At the DFT (PBEsol) level, a Ta₃Ga₂N(111) slab (P4₁32) shows a surface energy of 2.13 J/m2. At the r2SCAN+U level, ErMn2O5 (Pbam) shows a shear modulus of 94 GPa and a Young's modulus of 239 GPa. At the DFT (r2SCAN) level, a neutral copper vacancy (V_Cu) in KCu₃S₂ (C2/m) shows a change of the net moment by a vacancy of 0.00 μB. At the the study of adsorption in HSE06+D4 (starting from r2SCAN's structures) level, an Y₂B₄C(112) slab (Immm) shows an adsorption energy of O by HSE06+D4 of -2.61 eV. At the DFT (r2SCAN) level, Ba₂GdInSe₅ (Cmc2₁) shows a volume of 30.6 Å³/atom. In the lab, Ba2GdInSe5 (Cmc21) shows a volume of 29.57 Å³/atom (153 K, diffraction). At the r2SCAN+rVV10 level, Ge₅TeSe₄ (R3m) shows a formation energy of -0.15 eV/atom. At the DFT (r2SCAN) level, FeZr₇O₁₆ (P1) shows a largest atomic moment of 3.06 μB, a magnetisation of 0.00 T and a lead of parallel spins over the best other order of -1 meV per magnetic atom. According to r2SCAN+rVV10, against HSE06's band edges, Ge on V's site in V2O5 (C2/m) has a defect's donor level, below the conduction-band bottom of 1.85 eV, a defect's acceptor level, above the valence-band top of 1.80 eV and a defect's deepest level, from the nearer band edge of 1.34 eV. At the DFT (r2SCAN) level, a neutral oxygen vacancy (V_O) in Sr₇CaMn₄Fe₄O₂₄ (R3m) shows a change of the net moment by a vacancy of 1.99 μB. At the hybrid DFT (HSE06) level, Bi₃HfGe₆O₁₈ (P1) shows a calculated band gap of 1.83 eV. According to DFT (PBEsol), a TiPtAl(0001) slab (P6₃/mmc) has a surface energy of 1.71 J/m2. According to DFT (r2SCAN), SbB₃O₆ (C2) has an energy of a vacancy of O in a face of 4.28 eV.